Calculated properties

We ran PBE on CuCd2GaS4 [I-42m, No. 121] ((100) biaxial strain, ε = -1.2%) (remark: without LO-TO splitting) and found that its ω_max(Γ) is 311 cm^-1.

We ran r2SCAN+D3(BJ) on Al3As2Sb [I-4m2] (-0.75% uniaxial strain along [001]) and found that its effective mass of electrons is 0.35 m_0.

We ran PBE on Ni2FeCo [Pmm2, No. 25] and found that its atomic volume is 11.1 Å³ per atom.

When Ga4Sb3Bi [P-43m, No. 215] ((001) biaxial strain, ε = +0.8%) is calculated with PBE, the mass per unit volume is 5.691 g/cm³, the average nearest-neighbor distance is 2.717 Å, the shortest bond length from Ga to its first coordination sphere is 2.710 Å, the longest Ga bond length in the first coordination shell is 2.764 Å and the lattice strain perpendicular to the (001) planes is -0.718 %.

We ran PBE+D3 on ordered Au2Sb0.25As0.75 [Amm2, No. 38] and found that its mean density of states in a window of roughly ±0.4 eV centred on EF is 0.420 states/eV per atom.

We ran PBE on SrAg2ZrTe4 [Cmm2] and found that its hole effective mass (harmonic mean over directions) is 0.689 m_0.

When WMoP3Sb [Cm, No. 8] is calculated with PET-MAD-S 1.6 (machine-learned potential) (remark: without LO-TO splitting), the ω_max(Γ) is 434 cm^-1.

When fluorite CdF2 [Fm-3m] is calculated with PBEsol, the frequency of the lowest Γ-point optical mode (negative values denote imaginary frequencies) is 218.2 cm^-1, the one-third of the trace of the high-frequency dielectric tensor is 2.901, the n∞ (orientational average) is 1.703 and the birefringence (ne − no) is 0.000. As measured, it has an electronic permittivity of 2.4 (fluorite, 80 K) and a refractive index of 1.56 (C1 (fluorite), at 589 nm).

We ran PBEsol on Cu2InAlO4 [P2/m] and found that its compression modulus is 155 GPa.

When ZrSn2PtS8 [C2/m, No. 12] is calculated with PET-OMAD-S (machine-learned potential), the compression modulus is 38 GPa.

When CaLa2S4 [I-42d, No. 122] ((001) biaxial strain, ε = -1%) is calculated with vdW-DF2, the effective mass of electrons is 0.58 m_0.

When TiNbAlC [P-3m1, No. 164] is calculated with r2SCAN, the lattice constant a is 3.074 Å, the c is 27.75 Å, the mass per unit volume is 5.259 g/cm³, the average nearest-neighbor distance is 2.322 Å, the shortest bond length from C to its first coordination sphere is 2.102 Å and the longest C bond length in the first coordination shell is 2.197 Å.

When ordered ReSe1.5Te0.5 [P3m1, No. 156] is calculated with LDA, the mean density of states in a window of roughly ±0.4 eV centred on EF is 0.780 states/eV per atom and the max. atomic spin moment ms is 0.001 μB.

We ran SCAN on Bi3TiAl2O9 [P4/mmm] and found that its calculated band gap is 0.00 eV.

We ran r2SCAN on SrCaHf2O6 [I-42m, No. 121] and found that its hole effective mass (harmonic mean over directions) is 1.094 m_0.

We ran PBE on rock-salt ZrN [Fm-3m] and found that its atomic volume is 12.1 Å³ per atom. Measurements on it find a volume of 11.99 Å³/atom (diffraction).

When W2AlN3 [P3m1] is calculated with PET-OMAD-S (machine-learned potential), the Voigt–Reuss–Hill shear modulus is 68.01 GPa, the isotropic Young's modulus in the Voigt–Reuss–Hill (VRH) scheme is 187.4 GPa, the second-order elastic constant C11 is 316.9 GPa, the second-order elastic constant C12 is 195.4 GPa, the second-order elastic constant C13 is 198.0 GPa and the second-order elastic constant C33 is 544.2 GPa.

When Mg3CoF8 [Cmmm, No. 65] is calculated with MACE-MPA-0 (machine-learned potential) (remark: without LO-TO splitting), the ω_max(Γ) is 486 cm^-1.

We ran r2SCAN+D3(BJ) on NbWSe4 [P-3m1, No. 164] ((0001) biaxial strain, ε = -2.4%) and found that its mean density of states in a window of roughly ±0.4 eV centred on EF is 0.387 states/eV per atom, its ΔE vs. the undeformed cell is 17.80 meV/atom and its direction-averaged in-plane stress σip (positive for tension) is -5.716 GPa.

We ran PBE on ordered Ge0.5Si0.5O2 [P2/c, No. 13] ((001) biaxial strain, ε = +1%) and found that its lattice constant a is 4.295 Å, its lattice parameter b is 5.301 Å, its c is 4.646 Å, its mass per unit volume is 5.173 g/cm³, its average nearest-neighbor distance is 1.805 Å and its shortest bond length from Ge to its first coordination sphere is 1.876 Å.

We ran PBEsol on W3MnCo4P4 [Pm, No. 6] ((010) biaxial strain, ε = -1.6%) and found that its longest Mn bond length in the first coordination shell is 2.549 Å.

We ran PBE on PbCdSSe [Pmm2, No. 25] (cell parameters taken from PbZnSSe) and found that its average nearest-neighbor distance is 2.696 Å and its average Cd-site bond length (2 nearest neighbors) is 2.560 Å.

When Ni3CuIn2 [P-6m2] is calculated with PBE, the atomic volume is 14.6 Å³ per atom.

We ran PBEsol on spinel HgCr2S4 and found that its mean density of states in a window of roughly ±0.4 eV centred on EF is 0.090 states/eV per atom, its electron spin polarization in an energy window around EF is 37.40 % and its max. atomic spin moment ms is 2.858 μB. As measured, it has an ordered moment of 2.71 μB (for Cr, 4.2 K).

When ordered Mo0.5W0.5 [Cmmm, No. 65] is calculated with PBEsol, the atomic volume is 15.6 Å³ per atom.

We ran r2SCAN on MgAuGa [P-62m, No. 189] ((11-20) biaxial strain, ε = +1%) and found that its lattice strain perpendicular to the (11-20) planes is -0.766 %.

When NaFeSn2O6 [C2/c] (+1.6% biaxial strain in the (001) plane, other dimensions held) is calculated with LAK (remark: not the ground state), the max. atomic spin moment ms is 4.162 μB.

When PtRuNi2Si4 [Pm] is calculated with PBE, the mean density of states in a window of roughly ±0.2 eV centred on EF is 0.297 states/eV per atom.

We ran PBEsol on MgZnGeSb2 [P-6m2, No. 187] (pressurized to 1.5 GPa) and found that its calculated band gap is 0.00 eV.

We ran PBEsol on Mn3GaN [Pm-3m, No. 221] (magnetic ordering: ferromagnetic) and found that its net magnetic moment μ is 0.58 μB/atom.

When zincblende Si0.5Ge0.5 is calculated with MACE-MPA-0 (machine-learned potential), the atomic volume is 21.7 Å³ per atom.

When 1T-SnSSe is calculated with PBE+D3(BJ), the Voigt–Reuss–Hill shear modulus is 21.23 GPa, the isotropic Young's modulus in the Voigt–Reuss–Hill (VRH) scheme is 52.99 GPa, the second-order elastic constant C11 is 113.2 GPa, the second-order elastic constant C12 is 30.73 GPa and the second-order elastic constant C13 is 15.52 GPa.